Calculated properties

monoclinic In3GaSeS3 in Pm by PBE+D3(BJ) → cell volume per atom 26 Å^3/atom
rhombohedral scandium(III) oxide in R-3 by DFT (PBEsol) → cell volume per atom 12 Å^3/atom [lab value: Sc2O3 (Ia-3): volume 11.96 Å³/atom (diffraction)]
cubic Pt3Cd in Pm-3m by DFT (PBEsol) → cell volume per atom 16 Å^3/atom
SrCu2N2 in P2/m by MACE-MPA-0 (machine-learned potential) → cell volume per atom 15 Å^3/atom
tetragonal ordered HgSe0.5S0.5 in P-4m2 by PET-OMAD-S (machine-learned potential) → cell volume per atom 27 Å^3/atom
tetragonal Al2AsN in P4/mmm by DFT (r2SCAN) → cell volume per atom 14 Å^3/atom
InNbP2Br2 in Pm by SevenNet-0+D3(BJ) (machine-learned potential) → cell volume per atom 24 Å^3/atom
orthorhombic barium monosilicide in Cmcm by DFT (PBEsol) → cell volume per atom 30 Å^3/atom [lab value: volume 30.97 Å³/atom (diffraction)]
SnPbGe2 in R3m by PET-OMAD-S (machine-learned potential) → cell volume per atom 30 Å^3/atom
orthorhombic Mg2Zn2SnSiO8 in Imm2 by MACE-MPA-0+D3(BJ) (machine-learned potential) → cell volume per atom 11 Å^3/atom
monoclinic FeCoSi2 in P21 by DFT (PBE) → cell volume per atom 11 Å^3/atom
RuNiGe2 in P4/mmm by DFT (PBE) → cell volume per atom 14 Å^3/atom
rhombohedral Ca2NI in R-3m by DFT-LDA → cell volume per atom 21 Å^3/atom
orthorhombic AuPb4 in Ccce by DFT (PBEsol) → cell volume per atom 28 Å^3/atom
triclinic Ta3Nb3P2N4 in P1 by PET-OMAD-S (machine-learned potential) → cell volume per atom 12 Å^3/atom
trigonal MnFeNi in P3m1 by DFT (PBEsol) → cell volume per atom 10 Å^3/atom
monoclinic Ga2Al2NAs2P in Cm by GFN1-xTB (tight binding) → cell volume per atom 19 Å^3/atom
hexagonal ordered Si0.5Sn0.5 in P63mc by DFT (PBEsol) → cell volume per atom 27 Å^3/atom
monoclinic ZrGe2Si3N8 in Pm by DFT (PBE) → cell volume per atom 12 Å^3/atom
double perovskite LiBa2ReO6 in Fm-3m by DFT-LDA → cell volume per atom 13 Å^3/atom
Au9HgSn2 in C2 by DFT (PBE) → cell volume per atom 19 Å^3/atom
Cs4IBr3 in Im-3m by DFT (PBE) → cell volume per atom 45 Å^3/atom
AgCrSe2 in R3m by DFT (PBE) → cell volume per atom 21 Å^3/atom [lab value: volume 20.74 Å³/atom (300 K, diffraction)]
orthorhombic Ta2W2C3N in Fmm2 by DFT (PBE) → cell volume per atom 11 Å^3/atom
monoclinic ZrPtSe4 in P2/m by PBE+D3(BJ) → cell volume per atom 22 Å^3/atom
layered LiCoO2 in R-3m by RPBE → cell volume per atom 9 Å^3/atom [lab value: volume 8.06 Å³/atom (diffraction)]
rock-salt NaF in Fm-3m by r2SCAN+rVV10 → cell volume per atom 12 Å^3/atom [lab value: volume 12.49 Å³/atom (341 K, diffraction)]
monoclinic Mg2Zn2SiGeS8 in C2/m by MACE-MPA-0 (machine-learned potential) → cell volume per atom 19 Å^3/atom
rhombohedral MgCdSn2O6 in R3 by DFT-LDA → cell volume per atom 12 Å^3/atom
hexagonal gadolinium(III) oxide in P-3m1 by PET-OMat-S (machine-learned potential) → cell volume per atom 14 Å^3/atom [lab value: Gd2O3 (Ia-3): volume 15.80 Å³/atom (293 K, diffraction)]
CSi3 in C2/m by PET-MAD-S 1.6 (machine-learned potential) → cell volume per atom 15 Å^3/atom
Ga3AsSb2 in I-4m2 by DFT-LDA → cell volume per atom 26 Å^3/atom